Calculations on monoclinic C4H9N (P21/c) (strained +6.75% in shear between [100] and [010]) with r2SCAN+D3(BJ) yield an energy relative to the unstrained structure of 0.679 meV/atom and a shear stress τ of 0.395 GPa.

Calculations on trigonal Pd2Se3SnTe3 (P3m1) with DFT (PBEsol) (remark: doubtful: it relaxed to a cell whose proportions differ from the given one's by over 8%) yield an average volume per atom of 23.1 Å^3/atom.

With DFT-LDA, we obtain for trigonal AsHgSb (P3m1) a K_0 of 67 GPa.

Calculations on tetragonal titanium gallium platinum phosphide TiGaPt10P2 (I4/mmm) with PET-MAD-S 1.6 (machine-learned potential) yield a formation energy per atom of -0.61 eV/atom.

Calculations on CsCN (R3m) with SCAN yield a calculated E_g^dir of 6.024 eV.

With mBJ, we obtain for AgCuS (Cmcm) (-3% biaxial strain in the (001) plane) a calculated E_g^dir of 0.424 eV. Measurements on unstrained AgCuS (room-temperature orthorhombic (beta), Cmc21) find a band gap of 0.9 eV (optical diffuse reflectance).

Calculations on PbGe9 (I-4m2) with MACE-MPA-0 (machine-learned potential) yield an average volume per atom of 25.0 Å^3/atom.

Calculations on triclinic C12H14N4O6Zn (P-1) (under 0.5 GPa pressure) with PET-OMAD-S+D3(BJ) (machine-learned potential) (remark: without LO-TO splitting) yield a maximum zone-center phonon frequency (no LO-TO splitting) of 3134 cm^-1.

With r2SCAN meta-GGA, we obtain for monoclinic zirconium palladium cobalt silicide ZrPd2CoSi4 (Pm) a formation energy per atom of -0.47 eV/atom.

Calculations on thoreaulite (O6SnTa2) with r2SCAN meta-GGA yield a calculated band gap of 2.40 eV.

Calculations on trigonal Cd5S5SeSn (P3m1) (constrained to the Pb5SnS5Se lattice) with HSE06 hybrid DFT yield a calculated band gap of 0.91 eV.

With DFT (PBEsol), we obtain for trigonal Ni-Pd-Cu compound Ni3Pd2Cu (P-3m1) (under 3 GPa pressure) a calculated band gap of 0.00 eV.

Calculations on monoclinic Cr-Au compound CrAu5 (C2/m) (uniaxially strained by -2% along [001]) with PET-OMat-S (machine-learned potential) yield an energy relative to the unstrained structure of 1.801 meV/atom and a uniaxial normal stress (compression negative) of -1.639 GPa.

With SCAN, we obtain for tetragonal magnesium cadmium sulfide MgCdS2 (P4/mmm) (under 6 GPa pressure) a calculated band gap of 0.58 eV.

Calculations on orthorhombic Ag3F2S (Immm) with DFT (PBEsol) yield a mean density of states in a window of roughly ±0.2 eV centred on E_F of 0.282 states/eV per atom.

With r2SCAN meta-GGA, we obtain for tetragonal Ru-Al compound Ru8Al (I4/mmm) a calculated band gap of 0.00 eV.